We ran RPBE on CoPS3 in C2/m (remark: it relaxed far from the starting structure) and found that its volume is 24.0 Å³/atom.

In the lab, TmPt2 (Fd-3m) shows a volume of 17.97 Å³/atom (diffraction). We ran vdW-DF-cx on cubic TmPt2 in Fd-3m, #227 and found that its volume is 18.0 Å³/atom.

Experimentally, CsVO3 (Pbcm) has a volume of 19.11 Å³/atom (diffraction). When CsVO3 in Pbcm is calculated with optB86b-vdW, the volume is 19.0 Å³/atom.

As measured, MgTiO3 (R-3) has a volume of 10.26 Å³/atom (diffraction). When geikielite (magnesium titanate) in R-3, #148 is calculated with MACE-MPA-0 (a learned potential that was trained on PBE), at its own relaxed structure and not DFT's, the volume is 10.6 Å³/atom.